First-principles data

Crystal	Symmetry	System	Method	Remark	Result	observed
rhombohedral SrCu₂Ga	R3̄m, no. 166	-0.5% axial strain in the [0001] direction	DFT (r2SCAN)	-	atomic volume 20.7 Å³ per atom	unstrained SrCu2Ga (R-3m): volume 20.96 Å³/atom (diffraction)
trigonal LaAgOSe	P3m1, no. 156	-	DFT (r2SCAN)	-	calculated minimum direct band gap 0.270 eV	-
Hf2NP	R-3m	-	PET-OMat-S (machine-learned potential)	without LO-TO splitting	top zone-centre optical mode 465 cm^-1	-
trigonal Zn₃SeTe₂	P3m1, no. 156	-	MACE-MPA-0 (machine-learned potential)	-	Hill-averaged shear modulus GH 21.19 GPa; Young's modulus E in the Hill approximation 55.29 GPa; elastic modulus C11 81.58 GPa; elastic modulus C12 34.02 GPa; elastic modulus C13 26.58 GPa; elastic modulus C33 86.47 GPa	-